First-principles data

CrSiTe3 (space group R-3) by PBE+D3(BJ) => theoretical widest band gap in the vicinity of the Fermi level 0.209 eV, theoretical electronic gap between occupied and empty levels 0.209 eV; vs expt.: band gap = 0.4 eV (layered rhombohedral R-3, single crystal, 300 K, UV-visible absorption)
ordered Hf0.5Zr0.5O2 (space group P21/c, no. 14), neutral vacancy on the Zr sublattice, 36-atom host supercell, chemical potentials taken from the elemental phases by DFT (PBEsol) => formation enthalpy 17.4 eV